Simulation summary

AuAgAl(11-20) in R3m, #160 (t_film = 7.4 Å) was studied in r²SCAN+rVV10, where its vacuum work function equals 4.53 eV.

LaRhSi3(100) in I4mm, #107 (t_film = 8.5 Å) was studied in GGA-PBE, where its vacuum work function equals 4.03 eV.

TaNbAsP(010) in Imm2, #44 (t_film = 8.5 Å) was studied in GGA-PBE, where its vacuum work function equals 4.41 eV.

The (010) surface of FeB-type TiSi in Pnma (5.5 Å film) was studied in GGA-PBEsol, where its vacuum work function equals 4.17 eV.

HfCd(110) in P4/nmm, #129 (t_film = 4.3 Å) was studied in GGA-PBEsol, where its vacuum work function equals 3.84 eV.

Au(111) (t_film = 14.1 Å) was studied in GGA-PBE, where its vacuum work function equals 5.05 eV. In experiments on it, the work function is 5.26 eV (fcc, single crystal, (111) face).

Within GGA-PBEsol, L10 NiPd(110) (t_film = 5.7 Å) is found to have a vacuum work function of 5.04 eV.

Within GGA-PBEsol, Cu(111) (t_film = 16.5 Å) is found to have a vacuum work function of 4.94 eV. Experimentally, it has a work function of 4.86 eV (single crystal, (111) face, photoelectric).

Within GGA-PBE, LiCrPBr(11-20) in P3m1, #156 (t_film = 3.5 Å) is found to have a vacuum work function of 4.82 eV.

Pd(111) (t_film = 17.9 Å) was studied in PW91, where its vacuum work function equals 5.29 eV. Measurements on it find a work function of 5.55 eV ((111) face).

A sheet of PbGeCTe in R3m (2 layers) was studied in rev-vdW-DF2 (remark: doubtful), where its vacuum work function equals 3.46 eV.

WGe2(100) in I4/mmm, #139 (t_film = 6.7 Å) was studied in optB86b-vdW, where its vacuum work function equals 4.94 eV.

β1-Cu3Al(110) in Fm-3m, #225 (t_film = 8.3 Å) was studied in DFT-LDA, where its vacuum work function equals 4.74 eV.

Within GGA-PBEsol, Ag3Al(100) in I4/mmm, #139 (t_film = 4.0 Å) (remark: doubtful: the k-mesh, or the interpolation on it, may be too coarse) is found to have a vacuum work function of 4.47 eV.

The (100) surface of Sr3Hg2 in P4/mbm (13.7 Å film) was studied in revPBE, where its vacuum work function equals 2.67 eV.

Within GGA-PBEsol, Ni2GaSb(100) in Pmn21, #31 (t_film = 5.5 Å) is found to have a vacuum work function of 4.74 eV.